Calculated properties

Compound  Space group  Case  Method  Remark  Result  measured
Pt₂Al₉ (001)  P2₁/c  slab thickness = 8.8 Å  WC  -  electron work function 4.24 eV  -
BaSrHf2O6  Cmmm  -  optB88-vdW  doubtful: it includes the strain energy of another functional's geometry  formation energy per atom -3.72 eV atom⁻¹  -
YScAl4N6  Cm  neutral Li interstitial, 36-atom cell  PBEsol  -  largest displacement magnitude among host-lattice atoms 0.188 Å  -
GeZrO₄ (010)  Cmmm  slab thickness = 6.7 Å  r2SCAN  -  average distance from each atom to its closest neighbor 1.904 Å; film thickness t from the outermost nuclear positions 6.097 Å; shortest interatomic distance d_min 1.828 Å  -
InGa2P3  P21  neutral In vacancy, 24-atom cell  PBEsol  doubtful  net spin magnetisation per cell 0.035 Bohr magnetons; largest on-site spin moment 0.005 Bohr magnetons  -
Al₂TeSe  R3m  2D form, 1L nanosheet  HSE06  doubtful  VBM depth below vacuum 5.65 eV  -
RhPbBi  Ima2  -  revPBE  -  density of states within about 0.2 eV of the Fermi energy 0.573 states/eV per atom  -
CdHgSTe  R3m  selenium at the tellurium position, sublattice concentration 1/7  PBE  -  calculated E_gap (HOMO-LUMO) 0.000 eV  -
YNbO4  P21  neutral Nb vacancy, 24-atom cell  r2SCAN  -  calculated widest DOS gap near the Fermi level E_F 1.819 eV; calculated E_gap (HOMO-LUMO) 1.819 eV  undoped YNbO4 (C2/c): band gap 4.4 eV (transmittance)
Mg2SiO4  Fd-3m  neutral O vacancy, 56-atom cell, from the pure elements  r²SCAN+D3(BJ)  -  defect formation energy 6.98 eV  -
InGa4P5  R3m  -  MACE-MPA-0 (machine-learned potential)  -  cell volume per atom 22.0 Å³ per atom  -
NdRh2Si2  I4/mmm  (100) surface, 8.0 Å film  PBE  doubtful: it includes the strain energy of another functional's geometry  surface energy γ 1.85 J/m2  -
Hf₃TaC₄  P4̄3m  -  PET-MAD-S 1.6 (machine-learned potential)  -  G_H 68.44 GPa; E_Hill 181.1 GPa; maximum zone-centre vibrational frequency of the computational cell 742.8 cm^-1; alloy formation enthalpy from the F4̄3m parent compounds HfC and TaC -57.36 meV per atom  -
zinc-blende InAs  F-43m  -  PET-OMat-S (machine-learned potential)  -  incompressibility 49 GPa  bulk modulus 58 GPa (300 K)
Pb₂CdS₂Se  P3m1  -  PBE  -  unit-cell edge length a 4.176 Å; unit cell dimension c 10.21 Å  -
TaMoO₄  Pm  2D form, 2-layer  rev-vdW-DF2  -  cleavage energy 0.31 J/m2  -
In₅AsSb₄  I4̄m2  -  PET-MAD-S 1.6 (machine-learned potential)  -  lowest zone-centre optic mode frequency (negative when imaginary) 37.57 cm^-1  -
La₃Ce  Pm3̄m  -  PET-OMat-S (machine-learned potential)  -  cell volume per atom 34.8 Å³ per atom  -
barium diselenide (010)  C2/c  slab thickness = 9.6 Å  r2SCAN  -  VBM depth below vacuum 4.46 eV  -
HfSiC₂ (112̄0)  P6₃mc  slab thickness = 6.7 Å  HSE06@PBE  -  calculated minimum vertical band gap 1.822 eV  -
Zr₃TiC₄  Pm3̄m  chlorine at the carbon position (next to 6 Zr), sublattice concentration 1/16  LDA  doubtful: it includes the strain energy of another functional's geometry  substitutional energy -0.09 eV  -
yttrium monochloride  R3̄m  -  LDA (VWN)+SOC  -  density of states within about 0.2 eV of the Fermi energy 1.752 states/eV per atom; average Fermi velocity 0.834 10⁵ m/s  -
zircon thorium orthogermanate (100)  -  slab thickness = 10.9 Å  PBEsol  -  E_vac − E_CBM 3.40 eV  -
ThTi2O6  C2/c  In substituting for Ti, 12.5% In  r2SCAN  -  net spin magnetisation per cell 1 Bohr magnetons  -